First-principles data

r2SCAN+rVV10 gives PbVO3Cl (Pnma, #62) a calculated widest gap in the density of states around E_F of 2.403 eV and a calculated energy of the lowest unoccupied state relative to the highest occupied state of 2.403 eV. Measurements on PbVO3Cl (Pnma) find a band gap of 2.25 eV (powder, diffuse reflectance).
DFT (PBEsol) predicts that P substituting for Si (next to 1 C) in GeSi6C (Amm2) (1 in 24) has an electronic density of states near the Fermi level (within about 0.4 eV) of 0.158 states/eV per atom.
AM05 predicts that the (100) surface of Nb5Sn (Cmmm) (9.2 Å film) (remark: doubtful: it includes the strain energy of another functional's geometry) has a γ_surf of 2.24 J/m².
r2SCAN+rVV10 gives the (1 1 0) face of TiW4 (I4/m, #87) (19.9 Å film) a calculated E_g of 0.00 eV.
B3PW91 predicts that substitutional tin on the arsenic site in Rb5AgAs2 (R-3m, #166) (1 in 8) has a total magnetization of the cell of 1 Bohr magnetons and a maximum site-projected spin moment of 0.248 Bohr magnetons.
r2SCAN meta-GGA gives ordered GeSe0.75Te0.25 (Pmn2_1, #31) a calculated widest gap in the density of states around E_F of 0.836 eV and a calculated energy of the lowest unoccupied state relative to the highest occupied state of 0.836 eV.
r2SCAN meta-GGA gives the (1 0 0) face of Sc2MnGe2 (P4/mbm, #127) (6.5 Å film) (remark: not the ground state) a work function Φ of 3.28 eV.
PET-OMat-S+D3(BJ) (machine-learned potential) predicts that the neutral antimony vacancy (site 3 of 7) in In3Ga4Sb7 (P1, #1) (28-atom cell, from the pure elements) has an E_f of 1.89 eV.